Simulation summary

YInS2 (R-3m) (constrained to the ScInS2 lattice) was studied in HSE06, where its lowest Γ-point phonon frequency excluding acoustic modes (imaginary reported as negative) equals 57.83 1/cm. Within r2SCAN, Ca4OS3 (Pmn2_1) (+3.6% shear, axes [100] and [010]) is found to have a theoretical bandgap energy of 3.4 eV. K2BaSnI6 (R3) (ε_[11-20] = +1.6%, uniaxial) was studied in HSE06, where its avg. transverse strain ε_T equals -0.661 %. Ta3AlC2 MAX phase was studied in HSE06, where its atomic volume equals 13 Å^3/atom. In the lab, Ta3AlC2 (P63/mmc) shows a volume of 13.18 Å³/atom (293 K, diffraction). Cd3HgSTe3 (P3m1) (ε_[11-20] = -0.5%, uniaxial) was studied in PET-MAD-S 1.6 (machine-learned potential), where its lowest Γ-point phonon frequency excluding acoustic modes (imaginary reported as negative) equals 18.17 1/cm. Within MACE-MPA-0 (machine-learned potential), Ru2IrSi3 (P4/mmm) (remark: without LO-TO splitting) is found to have a highest optical phonon frequency at Γ of 367 1/cm. Within HSE06, Sc3In3GaN7 (R3m) (+1% (0001) biaxial strain, out-of-plane dimension fixed) is found to have a theoretical bandgap energy of 1.7 eV. WHfVO6 (P312) was studied in PBEsol (remark: not the ground state; without LO-TO splitting), where its highest optical phonon frequency at Γ equals 715 1/cm. Within PBEsol, MgNi (P4/mmm) (remark: doubtful) is found to have an average v_F of 4.558 10⁵ m/s. Within r2SCAN, CaPbCdO2Br2 (Cm) (remark: doubtful) is found to have a direction-averaged hole mass m_h (harmonic mean) of 1.675 m0. YCuOS (R-3m) was studied in PBEsol, where its bulk modulus equals 125 GPa. Rb2Cu2OSe (Amm2) was studied in LDA, where its atomic volume equals 26 Å^3/atom. Y2GeS (R-3m) was studied in r2SCAN, where its ρ_calc equals 4.964 g/cm^3, its avg. NN distance r_NN equals 2.862 Å, its lattice parameter along the a axis equals 4.056 Å, its lattice parameter c equals 19.91 Å and its average nearest-neighbor distance at the 6-coordinate Y site equals 2.870 Å. CaPtMnSi2 (I-4m2) was studied in r2SCAN, where its lowest Γ-point phonon frequency excluding acoustic modes (imaginary reported as negative) equals 118.9 1/cm. Within r2SCAN, Li2CdGeS2Se2 (C2) (remark: without LO-TO splitting) is found to have a highest optical phonon frequency at Γ of 382 1/cm. Within PBEsol, Sr2PtAgN (P4/mmm) is found to have a ΔE_f of -0.5 eV per atom. BaSrPb2Br8 (P-1) was studied in RS-DDH+SOC, where its theoretical bandgap energy equals 4.2 eV. Ba2BiBr (C2/m) was studied in PBEsol (remark: doubtful), where its static ε_r equals 18. Ag2HgGeS4 (I-42m) (-2% biaxial strain in the (001) plane) was studied in PBEsol, where its strain energy equals 3.049 meV atom⁻¹ and its mean in-plane normal stress in the tension-positive convention equals -1.106 GPa. Within HSE06, ordered BaS0.25Se0.75 (R-3m) (constrained to the Pb4SSe3 lattice) is found to have a theoretical bandgap energy of 2.4 eV. trichromium silicide (Fm-3m) was studied in PBEsol, where its elastic stiffness constant C12 equals 199.6 GPa, its elastic stiffness constant C44 equals 139.1 GPa, its maximum spin magnetic moment on a single atom equals 0.647 μB, its ν_VRH equals 0.325, its longitudinal sound velocity v_l (polycrystalline) equals 7.240 km s⁻¹ and its aggregate shear-wave velocity V_S equals 3.689 km s⁻¹. In the lab, Cr3Si (Pm-3n) shows a Poisson's ratio of 0.286. CdAl2 (Fm-3m) was studied in LDA (VWN), where its density of states N(E) averaged over approximately E_F ± 0.2 eV equals 0.335 states/eV per atom and its average v_F equals 10.75 10⁵ m/s. Within HISS, Be3Mn3Se4Te2 (P3m1) (remark: not the ground state) is found to have a net magnetization of 1.2 μ_B/atom. MgGaAlSeS2Te (P1) (+0.8% biaxial strain parallel to (001)) was studied in HSE06, where its atomic volume equals 26 Å^3/atom.